At the PBEsol with spin–orbit coupling level, Sn5Te6 (R-3m) shows a resistivity rise at 300 K of 0.34 % per K, a resistivity at 77 K of 17 μΩ cm, a resistivity of 8nm wire along best of three axes at 300 K of 110 μΩ cm, a current weighted mean free path at 300 K of 4.1 nm, a Drude lifetime at 300 K of 7.4 fs and an electronic thermal conductivity by Wiedemann Franz at 300 K of 9.6 W/(m K).

According to r²SCAN+U and HSE06, kosmochlor (CrNaSi2O6) has an electronic permittivity of 3.08, an ionic permittivity of 3.97, a refractive index of 1.75, a birefringence of 0.015, a reflectance below the gap of 0.075 and an electronic polarisability of 10.3 Å³ per formula unit. When it is measured, the refractive index is 1.781 (ureyite, at 589 nm, greatest principal value, synthetic, hydrothermal at 20 kbar).

According to r²SCAN+U, WCrBa2O6 (No. 139) (at a temperature of 300 K) has a lattice thermal conductivity (a) of 5.6 W/(m K), a lattice thermal conductivity (b) of 5.6 W/(m K) and a lattice thermal conductivity (c) of 3.1 W/(m K).

At the r²SCAN+rVV10 level, Bi2Mn2Ba (No. 139) shows a mean phonon frequency of 102 cm-1, a Debye temperature of the mean phonon frequency of 196 K, a widest phonon gap of 36 cm-1, a zero point energy of 19.0 meV/atom and an isochoric specific heat at 298 K of 0.183 J/(g K). Experiment gives it a Debye temperature of 165 K (ThCr2Si2-type tetragonal, single crystal, calorimetric, relaxation calorimetry).